Computed values

Formula, Space group, System, experiment, Theory, Computed Eg [eV]
KSi2P3, "C2/c, no. 15", -, -, vdW-DF-cx, 1.01
HgCr2S4, "Fd-3m, no. 227", on the r2SCAN structure, optical gap 1.4 eV (optical absorption edge), r²SCANh, 1.01
olivine-type LiNiPO4, -, -, "optical gap 5.1 eV (powder, main absorption edge in diffuse reflectance)", r²SCAN+D4, 2.97
monoclinic ZnWO4, -, on the r2SCAN structure, -, DD-r²SCANH with spin-orbit coupling, 5.04
Cs3Bi2I6Cl3, P-3m1, on the r2SCAN+rVV10 structure, band gap 2.07 eV, LC-ωPBE, 6.89
orthorhombic Cu2ZnSiS4, -, on the r2SCAN structure, "band gap 3.1 eV (wurtz-stannite, indirect, E parallel to c, extrapolated to 0 K)", CAM-B3LYP, 5.52
CsSbSe2, P21/c, -, -, DFT (PBEsol), 1.12
dimorphite (As4S3), "Pnma, no. 62", -, -, SCAN, 2.27